Calculated properties

formula	symmetry	system	method	remark	result	experiment
Sn3Si	R3m	(11-20) surface, 6.7 Å film, hydrogen-capped	PBE	-	electron affinity 3.74 eV	-
CuNi (1 0 0) surface	C2/m, No. 12	4.0 Å thick film	revPBE	-	near-Fermi-level density of states (DOS, window half-width ≈ 0.2 eV) 1.173 states/eV per atom; DOS spin polarization near EF -47.87 %; largest atomic spin magnetic moment 0.263 μ_B	-
TiSi2-type titanium digermanide	-	-	r2SCAN	-	V/N 15.8 Å3/atom	volume = 15.97 Å³/atom (diffraction)
MoSTe	P3̄m1, No. 164	neutral point defect Te_Mo, biaxially strained by +3% in the (0001) plane (ordered-cell indices), supercell of 24 atoms, chemical potentials of the pure elements	PBE	doubtful: it includes the strain energy of another functional's geometry	defect formation energy 4.15 eV	-
WMoSSe3	P3m1	neutral Mo vacancy, 24-atom cell, from the pure elements	PBE+D3(BJ)	-	defect formation energy 5.84 eV	-
Zr₂Hf₃S₁₀	C2/m, No. 12	-	PBE+D3(BJ)	doubtful	electron effective mass m* 0.58 m_0	-
Si₅C₂Ge₃ (1 0 0) surface	Imm2, No. 44	3.5 Å thick film	PBEsol	-	surface formation energy 0.90 J/m^2	-
CaSi	-	(001) film, about 10 Å thick, with Y for the outermost Ca	PBEsol	-	average distance from each atom to its closest neighbor 2.728 angstrom; vertical distance between the top and bottom atoms 7.931 angstrom; substituent–host NN distance in the slab 2.974 angstrom	-
vanadium(III) oxyfluoride (VOF)	Pmmn, No. 59	ultrathin sheet, 2-layer	PBE+D3(BJ)	doubtful	mean interlayer spacing ⟨d⟩ 5.781 angstrom	-
gold (Au)	Fm3̄m, No. 225	-	LDA	-	V/N 16.7 Å3/atom	volume = 16.96 Å³/atom (diffraction)
Heusler AlCu₂Zr (1 1 0) surface	-	4.4 Å thick film	SevenNet-l3i5 (machine-learned potential)	-	surface formation energy 1.52 J/m^2	-
rock-salt SnS	Fm-3m	-	SevenNet-l3i5 (machine-learned potential)	-	V/N 25.0 Å3/atom	volume = 24.39 Å³/atom (diffraction)
Ag₂ReCl₆	R3̄, No. 148	ultrathin sheet, 1L	r2SCAN	-	net spin moment 0.33 Bohr magnetons per atom	-
W4Ge3Si5	Cm	-	PBE	-	near-Fermi-level density of states (DOS, window half-width ≈ 0.4 eV) 0.176 states/eV per atom	-
GaInPAs (112̄0) surface	R3m, No. 160	4.0 Å thick film	LDA	-	electron affinity 3.94 eV	-
MgGeN2	P3m1	(11-20) surface, 9.6 Å film	PBE	-	ionization potential 4.80 eV	-
delta-niobium dihydride	-	point defect C_H, 1 out of 16	r2SCAN	-	near-Fermi-level density of states (DOS, window half-width ≈ 0.4 eV) 0.400 states/eV per atom	-
Al₄As₃Sb	Cm, No. 8	ε_biaxial = +1.2%, strain plane (101̄0) in the ordered-cell basis	PBEsol	-	unit-cell parameter a 7.050 angstrom; unit-cell edge length b 4.149 angstrom; c-axis lattice parameter 13.78 angstrom	-
LiH	Fm-3m	neutral Li vacancy, 54-atom cell, Li-rich	r2SCAN	-	defect formation energy 3.51 eV	-
bismuth oxyselenide (Bi₂O₂Se)	I4/mmm, No. 139	(1 0 1) facet, 3.7 Å thick film	PBE+D4	-	ionization potential 5.08 eV	Bi2O2Se (I4/mmm): ionisation energy = 5.1 eV (n-type, valence band level)
Ta₂Se	P4/nmm, No. 129	neutral point defect V_Ta (8-fold site), calculated in a cell of 24 atoms	PBE+D3(BJ)	-	near-Fermi-level density of states (DOS, window half-width ≈ 0.4 eV) 0.482 states/eV per atom	-
YGa₄InN₆	P3m1, No. 156	point defect C_N (site 3 of 6), 1 out of 18	MACE-MPA-0+D3(BJ) (machine-learned potential)	-	substitutional energy 2.11 eV	-
Ti₆C₅N	C2/m, No. 12	point defect O_C (site 1 of 3), 1 out of 15	LDA	-	near-Fermi-level density of states (DOS, window half-width ≈ 0.4 eV) 0.239 states/eV per atom	-
anti-ThCr2Si2-type BiLa₂O₂ (1 0 0) surface	-	8.2 Å thick film	PBE	-	electron work function 2.82 eV	-